Simulation summary

At the r²SCAN+rVV10 level, In3AsS6 (space group P41212) shows a mean atomic volume of 23.7 Å^3/atom. According to HSEsol, CsLi3S4Ti (space group P-1, no. 2) has a mean atomic volume of 22.2 Å^3/atom. At the r2SCAN level, N2ThTi6 (space group P-42_1m, no. 113) shows a mean atomic volume of 15.8 Å^3/atom. According to r²SCAN+rVV10, Mo2Te3 (space group P-1, no. 2) has a mean atomic volume of 23.2 Å^3/atom. At the r2SCAN level, BeCo4Pd6Pt4 (space group I4/mmm, no. 139) shows a mean atomic volume of 13.5 Å^3/atom. At the r2SCAN level, Ge4In4Li4Sr (space group P-3m1, no. 164) shows a mean atomic volume of 22.0 Å^3/atom. At the PBEsol level, Fe2Si2Sr (space group I4/mmm, no. 139) shows a mean atomic volume of 16.3 Å^3/atom. At the r2SCAN level, dihafnium silicide (space group I4/mcm, no. 140) shows a mean atomic volume of 18.5 Å^3/atom. At the r²SCAN+rVV10 level, Mg2NiP2 (space group P3, no. 143) shows a mean atomic volume of 17.5 Å^3/atom. At the r2SCAN level, Ge3Si (space group P-4m2, no. 115) shows a mean atomic volume of 22.0 Å^3/atom. According to r2SCAN, Ba2Ge2NiP5 (space group P-1, no. 2) has a mean atomic volume of 23.8 Å^3/atom. According to r2SCAN, O3PdZr (space group P2_1, no. 4) has a mean atomic volume of 11.8 Å^3/atom. According to r2SCAN, NdO6RbTa2 (space group R-3m, no. 166) has a mean atomic volume of 15.5 Å^3/atom. At the r2SCAN level, RbPO3 (space group Cmcm) shows a mean atomic volume of 18.7 Å^3/atom. Experimentally, RbPO3 (P21/c) has a volume of 16.50 Å³/atom (diffraction). According to r2SCAN, N3OTi3 (space group I-43m, no. 217) has a mean atomic volume of 10.7 Å^3/atom. At the r²SCAN+U level, F2O4Ru2V (space group Pc, no. 7) shows a mean atomic volume of 10.9 Å^3/atom.